Calculated properties

TaWSi4, (010) film, about 8 Å thick ({001} on the underlying tetragonal axes), with Al for the outermost Si by DFT-PBEsol → vacuum work function 3.29 eV
ZrO2(100) [P42/nmc], 5.4 Å slab by DFT-PBEsol → average distance from each atom to its closest neighbor 2.056 Å, slab thickness between the outermost nuclei 3.809 Å, minimum nearest-neighbour distance 2.031 Å
wurtzite AlN(10-10), 13.5 Å slab by DFT-PBEsol → electron affinity 3.01 eV [expt.: AlN (wurtzite, P63mc): electron affinity = 1.9 eV (298 K)]
A15 V3Co, Ni_Co defect, sublattice concentration 1/8 by DFT-PBE → substitutional energy 0.17 eV
zinc-blende CdO by DFT-PBE → volume 17.1 Å³/atom [expt.: CdO (Fm-3m): volume = 12.94 Å³/atom (diffraction)]
KAgLi2Ta2Nb2O12 [R3] by MACE-MPA-0 (machine-learned potential) → elastic stiffness coefficient c44 19.20 GPa, highest zone-center phonon frequency of the computed cell 879.8 cm⁻¹, Voigt-Reuss-Hill Poisson ratio ν_VRH 0.302, polycrystalline longitudinal sound velocity 4.412 km s⁻¹, polycrystalline transverse sound velocity 2.349 km s⁻¹, Debye temperature from elastic constants 336.7 K
MgPb [C2/m], (001) surface, 21.4 Å film by r²SCAN+rVV10 → theoretical band gap E_g 0.00 eV
NaTl-type LiZn(111), 14.0 Å slab by DFT (LDA) (remark: doubtful: it includes the strain energy of another functional's geometry) → surface energy σ 1.60 J/m^2
GaSe, Fe_Ga defect in a sheet, sublattice concentration 1/18 by DFT-PBEsol → substitutional energy 2.20 eV
AuInSb [Amm2] by DFT-PBEsol → volume 24.5 Å³/atom
Al3PAs2 [I-4m2] by PBEsol+D3(BJ) → theoretical band gap E_g 1.36 eV
SiGe [P3m1], (11-20) surface, 7.9 Å film, hydrogen-capped by PBEsol0 → theoretical smallest direct gap 2.466 eV